DFT results

| crystal | space group | system | method | remark | computed band gap [eV] | experiment |
|---|---|---|---|---|---|---|
| GaIn3As4 | P-3m1 | +4.5% shear strain between [1-100] and [0001] | DFT-LDA | - | 0.00 | unstrained In0.75Ga0.25As (alloy, F-43m): band gap = 0.57 eV (12 K, band-to-band photoluminescence peak) |
| Ti2TaNb3 | Cmmm | on the lattice of Ti2TaMo3 | DFT (r2SCAN) | - | 0.00 | - |
| CdHgZn4S2Te4 | C222 | - | hybrid DFT (HSE06) | - | 1.35 | - |
| La2CoRh2Ni | C2/m | +1.6% uniaxial strain along [010] | DFT (r2SCAN) | - | 0.00 | - |
| TaMoRuPt | Ama2 | - | HSEsol+SOC | - | 0.00 | - |
| RbK3Na4S4 | I4mm | - | hybrid DFT (HSE06) | - | 3.47 | - |
| PdCu6Zn | P4/mmm | - | DFT (PBEsol) | - | 0.00 | - |
| In2Al2NAs3 | P3m1 | - | hybrid DFT (HSE06) | - | 0.00 | - |
| KNa2Sb | R3m | - | hybrid DFT (HSE06) | - | 0.67 | KNa2Sb (Fm-3m): band gap = 1.0 eV |
| Au2Tl2I3Br5 | P1 | +3% biaxial strain in the (001) plane, other dimensions held | hybrid DFT (HSE06) | - | 1.25 | - |
| InCuOS | R-3m | - | DFT (r2SCAN) | - | 0.00 | - |
| BaMg2N2 | P-3m1 | - | hybrid DFT (HSE06) | - | 1.95 | - |
| Sr3As2 | P-3m1 | - | optB88-vdW | doubtful: it relaxed to a cell whose proportions differ from the given one's by over 8% | 1.05 | - |
| Ga3Al2Bi4Sb | P1 | - | hybrid DFT (HSE06) | - | 0.00 | - |
| Au2InSnBiSb | P-4m2 | - | hybrid DFT (HSE06) | - | 0.00 | - |
| LaSbO4 | I41/a | - | hybrid DFT (HSE06) | - | 4.68 | - |